When germanium is calculated with AM05, the isotropic shear modulus is 49.6 GPa, the isotropic Young's modulus is 119 GPa, the isotropic Poisson's ratio is 0.199, the elastic constant C11 is 115 GPa, the elastic constant C12 is 41.6 GPa and the elastic constant C13 is 41.6 GPa. In experiments on it, the shear modulus is 54.8 GPa, the Young's modulus is 133 GPa (single crystal, 298 K, whisker, along its axis), the Poisson's ratio is 0.273 (300 K), the C11 is 128.35 GPa (single crystal, 298 K) and the C12 is 48.3 GPa (single crystal, 300 K).
When bowieite (rhodium(III) sulfide) (structure from r2SCAN relaxation) is calculated with PBEsol-1/2, the calculated least direct gap is 0.40 eV. When it is measured, the band gap is 0.8 eV (orthorhombic, thermal gap).
When LiCrGe2O6 pyroxene is calculated with B3LYP, the elastic constant C33 is 160 GPa, the elastic constant C44 is 65.2 GPa and the elastic constant C66 is 73.1 GPa.
We ran GGA-PBEsol on alpha-copper(I) azide and found that its volume is 12.7 Å³ per atom.
We ran HSE06+D3 on OsSb2 [Pnnm] and found that its calculated least direct gap is 1.49 eV.
We ran revTPSS on Tl4Ta2S11 [P-1, No. 2] and found that its lattice constant a is 7.957 Å, its lattice constant b is 9.028 Å, its lattice constant c is 13.152 Å, its cell angle α is 72.97 degrees, its cell angle β is 89.00 degrees and its cell angle γ is 84.97 degrees.
When barium gadolinium niobate [I4/m, No. 87] is calculated with revPBE, the spin moment of Gd is 6.79 μB.
We ran RPA on huanzalaite (magnesium tungstate) (structure from r2SCAN relaxation) and found that its cohesive energy is 5.86 eV per atom.
We ran RPBE on Li2PbGeS4 [I-42m] and found that its energy of formation is -0.78 eV per atom.
We ran r2SCAN+U, Reuss's bound, as under hydrostatic pressure on delafossite CoPdO2 [R-3m] and found that its bulk modulus is 221 GPa. Experimentally, it has a bulk modulus of 224 GPa (delafossite, 3rd-order Birch-Murnaghan fit, high-pressure XRD).
We ran LAK on ilmenite nickel(II) titanate (remark: without LO-TO splitting) and found that its top optical phonon is 699 cm⁻¹. Experimentally, it has a highest zone-centre phonon of 705 cm⁻¹ (powder, Raman spectroscopy).
We ran vdW-DF-cx on manganese germanium diphosphide chalcopyrite (remark: in its own antiferromagnetic order) and found that its net moment is 0.00 μB per atom.
We ran r2SCAN+rVV10 on alpha-lithium iodate and found that its static permittivity is 7.8. In the lab, it shows a static permittivity of 6.6 (for longitudinal-wave transducer element).
We ran revPBE on Ga2Sn2S5 [Pna21] and found that its volume is 26.5 Å³ per atom. Experimentally, it has a volume of 23.33 Å³/atom (diffraction).
We ran revPBE+D3 on Si2ON2 [Cmc21] and found that its lattice constant a is 8.885 Å, its lattice constant b is 5.454 Å and its lattice constant c is 4.843 Å. In the lab, it shows a = 8.871, b = 5.491, c = 4.85 Å (diffraction, on the paper's own axes).
We ran r2SCAN0 on K4Nb2S11 [Pca21] and found that its energy of formation is -1.12 eV per atom.
We ran vdW-DF-cx on CsErZnTe3 [Cmcm, No. 63] and found that its lattice constant a is 4.337 Å, its lattice constant b is 16.647 Å and its lattice constant c is 11.461 Å. Experimentally, it has a = 4.36, b = 16.706, c = 11.534 Å (153 K, diffraction, on the paper's own axes).
When magnesium tantalate [P42/mnm, No. 136] is calculated with DFT-LDA, the energy of formation is -3.20 eV per atom.
We ran rVV10 on cadmium oxide [Fm-3m, No. 225] (remark: the same as without the splitting, since it is a metal in rVV10) and found that its highest phonon at Γ with LO-TO splitting is 239 cm⁻¹. Experimentally, CdO (Fm-3m) has a zone-centre LO phonon of 527 cm⁻¹ (cubic).
We ran PBE+D3 on ferroelectric sodium nitrite (remark: the highest polar mode's) and found that its TO phonon at Γ is 1321 cm⁻¹.
When corundum-type Mg4Nb2O9 is calculated with DFT-LDA, the energy of formation is -3.08 eV per atom. In experiments on it, the formation enthalpy is -4424 kJ/mol (powder, DSC heat of reaction of MgO with Nb2O5).
When thallium vanadium sulfide [I-43m, No. 217] is calculated with BLYP, the calculated least direct gap is 1.94 eV. Experimentally, it has a band gap of 1.76 eV (cubic, photoconductivity).
We ran r²SCAN on γ-Ge3N4 [Fd-3m] and found that its cohesive energy is 4.43 eV per atom.
When Cr23C6 [Fm-3m, No. 225] is calculated with HSE, the energy of formation is 0.19 eV per atom. In the lab, it shows a formation enthalpy of -87.2 kcal/mol (298 K).
We ran r2SCAN-L on AgBiP2S6 [P-1, No. 2] and found that its lattice constant a is 6.469 Å, its lattice constant b is 7.323 Å, its lattice constant c is 9.765 Å, its cell angle α is 93.47 degrees, its cell angle β is 90.56 degrees and its cell angle γ is 95.82 degrees. In experiments on it, a = 6.383, b = 7.144, c = 9.537 Å (single crystal, 298 K, single-crystal X-ray diffraction, on the paper's own axes).
We ran rev-vdW-DF2 on CeMoO4Cl [Pc] and found that its volume is 15.3 Å³ per atom. As measured, it has a volume of 15.71 Å³/atom (297 K, diffraction).
When chalcopyrite silver indium sulfide is calculated with r²SCAN, the lattice constant a is 5.896 Å and the lattice constant c is 11.329 Å. Experimentally, it has a = 5.828, c = 11.19 Å (chalcopyrite, 298 K, low-temperature form).
We ran OFR2 on Mg2Cu [Fddd, No. 70] and found that its energy of formation is -0.08 eV per atom. In experiments on it, the formation enthalpy is -26.4 kJ/mol (powder, solution calorimetry in liquid tin).
We ran HSEsol on rhombohedral Bi2Te3 [R-3m] (remark: without LO-TO splitting) and found that its top optical phonon is 149 cm⁻¹. In experiments on it, the highest zone-centre phonon is 137.6 cm⁻¹ (4 K, Raman scattering).
When C40 vanadium disilicide [P6422, No. 181] is calculated with PBE+D3, the energy of formation is -0.61 eV per atom. In the lab, VSi2 (P6422) shows a formation enthalpy of -125.52 kJ/mol (298 K).
When BaSm2Ti4O12 [Pm] is calculated with r²SCAN (remark: 4f levels left out), the calculated least direct gap is 2.67 eV.
When Tl2SnS3 [C2/m, No. 12] is calculated with GGA-PBE, the energy of formation is -0.40 eV per atom.